[DFT (PBEsol)] MgHg₂Cd₂S₅ [No. 44], at the lattice parameters of MgHg₂Zn₂S₅: computed smallest direct gap = 0.688 eV
[hybrid DFT (HSE06)] BaMnSO [No. 11], at the lattice parameters of BaCoSO (remark: doubtful: two programs disagree under PBEsol): maximum local spin moment = 4.019 μB
[DFT (r2SCAN)] potassium metagallate (KGaO₂) [No. 164]: electron band mass = 0.34 m_0
[PET-OMat-S (machine-learned potential)] In5GaAs2Bi4 [C2]: mean atomic volume = 35.3 A^3/atom
[MS-B86bl] ZrNi₄In [No. 216]: D(E) averaged from about 0.2 eV below to about 0.2 eV above E_F = 0.815 states/eV per atom
[PET-OMat-S+D3(BJ) (machine-learned potential)] Ga₇As₄Sb₃ [No. 160]: G_H = 32.38 GPa, Young's modulus (Voigt–Reuss–Hill average) = 81.71 GPa, stiffness matrix element C11 = 104.4 GPa, stiffness matrix element C12 = 35.75 GPa, stiffness matrix element C13 = 29.56 GPa, stiffness matrix element C33 = 116.2 GPa
[MS-PBEl] Al4CO4 [Cmc21], +1% biaxial strain in the (001) plane, other dimensions held: computed energy gap = 4.24 eV
[SevenNet-0 (machine-learned potential)] FePtNi₁₀ [No. 12], -1.6% strain applied along the [010] axis (remark: without LO-TO splitting): highest optical phonon frequency at Γ = 297 cm^-1
[DFT (PBEsol)] CeCuGe [No. 194]: crystal density = 7.789 g/cm3, average distance from each atom to its closest neighbor = 2.649 Å, lattice parameter a = 4.200 Å, lattice parameter c = 7.712 Å, mean Cu-site bond distance (CN = 3) = 2.425 Å; vs expt.: a = 4.299, c = 7.952 Å (polycrystal, powder X-ray diffraction)
[sX-LDA] Li₂ZnCdIn₂Se₆ [No. 1]: computed energy gap = 1.95 eV
[hybrid DFT (HSE06)] MgAgAlTe₃ [No. 8]: lowest Γ-point phonon frequency excluding acoustic modes (imaginary reported as negative) = 36.36 cm^-1
[DFT-LDA] ZrSnS₃Se [No. 156]: computed energy gap = 0.42 eV
[DFT (PBEsol)] RbKAu₂S₂ [No. 38]: mean atomic volume = 28.2 A^3/atom
[HISS+SOC] SrTiP2O8 [P-3]: mean atomic volume = 12.7 A^3/atom; vs expt.: SrTiP2O8 (C2/c): volume 12.90 Å³/atom (293 K, diffraction)
[DFT (PBEsol)] Al2BPAs2 [P3m1]: electron band mass = 0.17 m_0
[AM05] AuAg₄In₃ [No. 187] (remark: doubtful: it includes the strain energy of another functional's geometry): heat of formation = 0.05 eV/atom
[DFT (r2SCAN)] B2 RhAl [Pm-3m], +2% biaxial strain in the (111) plane, other dimensions held (remark: without LO-TO splitting): highest optical phonon frequency at Γ = 283 cm^-1
[DFT (PBEsol)] Hf₄RhIn [No. 123]: mean atomic volume = 19.9 A^3/atom
[DFT (PBEsol)] Al4SiO8 [C2/m]: static dielectric constant κ = 8.8
[hybrid DFT (HSE06)] Ru₃AgNi₂ [No. 156] (remark: doubtful): G_H = 57.58 GPa, Young's modulus (Voigt–Reuss–Hill average) = 157.5 GPa, stiffness matrix element C11 = 415.9 GPa, stiffness matrix element C12 = 140.5 GPa, stiffness matrix element C13 = 97.69 GPa, stiffness matrix element C33 = 308.4 GPa
[hybrid DFT (HSE06)] MoWAu₁₀ [No. 12]: heat of formation = 0.32 eV/atom
[HSE12+SOC] Li2YO6I [R-3], at 16 GPa: computed smallest direct gap = 6.333 eV
[hybrid DFT (HSE06)] ScMg₆Y [No. 123] (remark: without LO-TO splitting): highest optical phonon frequency at Γ = 242 cm^-1
[DFT (PBEsol)] CdZn4S5 [R3m]: K_0 = 74 GPa
[hybrid DFT (HSE06)] ScCo₂Pb [No. 225] (remark: doubtful): lowest Γ-point phonon frequency excluding acoustic modes (imaginary reported as negative) = 140.6 cm^-1
[DFT (PBEsol)] silica (SiO₂) [No. 14], ε_biax = -1.6% in the (001) plane: static dielectric constant κ = 4.1; vs expt.: unstrained SiO2 (amorphous, vitreous silica): static permittivity 3.8 (293 K)
[MACE-MPA-0 (machine-learned potential)] AlB2-type vanadium diboride, +1.5% strain applied along the [0001] axis: E_strained − E_unstrained = 2.407 meV atom⁻¹, longitudinal stress in uniaxial tension (+) or compression (−) = 6.478 GPa
[PET-OMat-S (machine-learned potential)] Ca4AlAs [P4/mmm]: mean atomic volume = 32.4 A^3/atom
[r²SCAN+D3(BJ)-ATM] RbLiZnO₂ [No. 119]: mean atomic volume = 13.8 A^3/atom
[hybrid DFT (HSE06)] Li₂Tl₂STe₃ [No. 5], ε_biax = -1% in the (001) plane: distance from thallium to the furthest atom in its first coordination sphere = 2.850 Å, out-of-plane strain normal to (001) = 1.052 %
[PET-MAD-S 1.6 (machine-learned potential)] Na₂LiInBr₂Cl₄ [No. 1]: K_0 = 16 GPa
[DFT (r2SCAN)] rhodium diphosphide (RhP₂) [No. 14], at the lattice parameters of AgP₂: average distance from each atom to its closest neighbor = 2.263 Å, mean Rh-site bond distance (CN = 5) = 2.542 Å